Q: What does MACE-MPA-0 (machine-learned potential) give for ordered Mg0.4Zn0.6O (I-4m2, #119)?
A: The average volume per atom is 12.3 Å³ per atom.

Task: estimate the MACE-MPA-0 (machine-learned potential) result for Al3NPAs (P3m1) (+2% biaxial strain in the (0001) plane).
Answer: average volume per atom 18.2 Å³ per atom

Task: estimate the GGA-PBE result for HfS2 (P21/c).
Answer: average volume per atom 20.3 Å³ per atom

Q: What does SevenNet-0 (machine-learned potential) give for S3W (P6/mmm, #191) (P = 1 GPa)?
A: The average volume per atom is 26.9 Å³ per atom.

Q: What does GGA-PBE give for CuGaSSe (Pmm2) (-2% biaxial strain in the (001) plane)?
A: The average volume per atom is 20.7 Å³ per atom.

Q: What does PBE+D3(BJ) give for Cu?
A: The average volume per atom is 11.3 Å³ per atom.
Measurements on it find a volume of 11.49 Å³/atom (180 K, diffraction).

Task: estimate the GGA-PBE result for O6Pb2TiZr (Fm-3m, #225).
Answer: average volume per atom 13.5 Å³ per atom

Task: estimate the GGA-PBE result for Fe6CoPt (P4/mmm).
Answer: average volume per atom 12.3 Å³ per atom

Task: estimate the GGA-PBEsol result for Ge5C (I-4m2).
Answer: average volume per atom 18.8 Å³ per atom

Q: What does PBE+U give for AgO3RbV (Cmcm, #63)?
A: The average volume per atom is 16.2 Å³ per atom.

Q: What does DFT-LDA give for AuClTe2 (Cmcm, #63) (P = 1.5 GPa)?
A: The average volume per atom is 24.0 Å³ per atom.
Measurements on AuClTe2 (Cmcm) at ambient pressure find a volume of 26.16 Å³/atom (diffraction).

Task: estimate the PET-OMAD-S (machine-learned potential) result for TaNbW2 (C2/c).
Answer: average volume per atom 16.5 Å³ per atom

Task: estimate the GGA-PBEsol result for Ta2VNb3C6 (C2/m).
Answer: average volume per atom 10.7 Å³ per atom

Q: What does SevenNet-l3i5 (machine-learned potential) give for K2LiO6Os2 (R-3, #148)?
A: The average volume per atom is 14.1 Å³ per atom.

Task: estimate the PET-MAD-S 1.6+D3(BJ) (machine-learned potential) result for chalcopyrite GaLiTe2.
Answer: average volume per atom 29.2 Å³ per atom

Task: estimate the SevenNet-0+D3(BJ) (machine-learned potential) result for F4HgRb2 (I4/mmm, #139).
Answer: average volume per atom 21.1 Å³ per atom